Task: estimate the r²SCAN result for HfO₉Sr₃TiZr (space group Amm2) (at 12 GPa).
Answer: calculated direct gap Eg,dir 3.519 eV

Task: estimate the GW (G0W0 from PBE) result for MoSe₄W (space group P6̄m2) (remark: doubtful).
Answer: calculated direct gap Eg,dir 1.673 eV
Experiment gives MoSe4W (alloy, P63/mmc) a smallest direct gap of 1.56 eV (optical absorption at room temperature).

Q: What does WC give for stishovite (O₂Si)?
A: The calculated direct gap Eg,dir is 5.004 eV.
Experiment gives it an optical gap of 8.75 eV (single crystal, 290 K, optical absorption threshold).

Task: estimate the GW (G0W0 from PBE) result for SSeZn₂ (space group P4̄m2).
Answer: calculated direct gap Eg,dir 2.791 eV

Task: estimate the WC result for AuCs (space group Pm3̄m) (constrained to the RbAu lattice).
Answer: calculated direct gap Eg,dir 1.058 eV

Q: What does HSE03 give for Cl₈InTa (space group P2)?
A: The calculated direct gap Eg,dir is 3.610 eV.

Q: What does PBE0@PBE give for LiNaO (space group P4/nmm) ((001) in-plane biaxial strain of -2.4%)?
A: The calculated direct gap Eg,dir is 5.911 eV.

Task: estimate the PBE0@PBE result for Li₅OSb (space group F4̄3m).
Answer: calculated direct gap Eg,dir 2.115 eV